DFT results

We ran r2SCAN+rVV10 on RbB2F7 (Imm2, no. 44) and found that its lowest zone-center optical phonon frequency is -36 1/cm and its maximum zone-center phonon frequency with LO-TO splitting is 1302 1/cm.
When D019 lanthanum trialuminide is calculated with r2SCAN+rVV10, the volume is 22.2 Å^3/atom.
We ran r²SCAN on LiIrAs2 (Pnnm) and found that its volume is 15.3 Å^3/atom.
We ran r2SCAN+rVV10 on thallium(I) oxide (Tl2O) (P-3m1, no. 164) and found that its volume is 22.8 Å^3/atom. Measurements on Tl2O (R-3m) find a volume of 22.51 Å³/atom (diffraction).
When indium antimonate (InSbO4) (P2/c, no. 13) is calculated with HSE06, the formation energy per atom is -1.52 eV/atom.
We ran linear response in r2SCAN on D023-Ga3Zr (I4/mmm, no. 139) and found that its total EPC strength is 0.27.
We ran PBEsol on LaRhP (P63/mmc) and found that its direction-averaged CLTE (PBEsol, full QHA, T = 300 K) is 9.2 10⁻⁶/K and its fraction of the positive contribution to thermal expansion canceled by modes with negative Grüneisen parameters at 300 K (PBEsol) is 4 %.
We ran PBEsol on AlPdLi2 (F-43m, no. 216) and found that its electrical resistivity of a square nanowire 8 nm wide at 300 K is 18.6 μΩ cm.
When 2H-PbI2 (P-3m1) is calculated with r2SCAN+rVV10, the lowest optical phonon frequency is 59 1/cm and the highest phonon frequency is 125 1/cm.
When Pt4Mn (I4/m, no. 87) is calculated with r²SCAN, the mass per unit volume is 18.35 g cm⁻³, the energy above the convex hull of competing phases is 68 meV/atom, the cohesive energy of the solid is 5.54 eV/atom and the D(E_F) is 1.09 per eV per atom.
When Re7Sr4O28Cl (P2, no. 3) is calculated with r²SCAN, the low-frequency dielectric constant is 4.6.
We ran r2SCAN+rVV10 on AgCsCl2 (Cmcm, no. 63) and found that its mass per unit volume is 4.47 g cm⁻³, its energy above the convex hull of competing phases is -10 meV/atom and its cohesive energy of the solid is 3.16 eV/atom.
When half-Heusler BiPtSc is calculated with r²SCAN, the formation energy per atom is -1.06 eV/atom.
We ran r²SCAN on Na6Li2Hg (P4mm) and found that its energy width of the hyperbolic regime is 0.00 eV, its C* is 1, its perceptual lightness L* is 95, its colour coordinate a* is 0.00, its b* value is 1 and its minimum ħω_p over polarizations is 5.27 eV.
We ran r2SCAN, harmonic on molybdenum trioxide (MoO3) (Cc, no. 9) and found that its r2SCAN frequency of the lowest optical mode at Γ (negative values denote imaginary frequencies) is 66 1/cm, its highest Γ-point phonon frequency without LO-TO splitting (r2SCAN) is 1024 1/cm, its min. cell-doubling phonon freq. (r2SCAN, imaginary as negative) is 80 1/cm, its r2SCAN most negative phonon frequency (0 if no imaginary modes) is 0 1/cm, its maximum phonon frequency (r2SCAN) is 1026 1/cm and its average phonon frequency ⟨ω⟩ calculated with r2SCAN is 409 1/cm. Experimentally, MoO3 (Pnma) has a highest zone-centre phonon of 996 cm⁻¹ (298 K, b_u Mo-O stretch, infrared).
When Sn2LuCsO6 (Cmcm, no. 63) (gap: HSE06, wavelength: 589, thickness: 500) is calculated with r2SCAN with spin-orbit coupling, by independent particles and with the shift to HSE06's gap, at 589 nm, the refractive index n at 589 nm with SOC (below the direct band gap) is 1.74 and the refractive-index anisotropy Δn at 589 nm (when below the direct energy gap, including spin-orbit effects) is 0.106.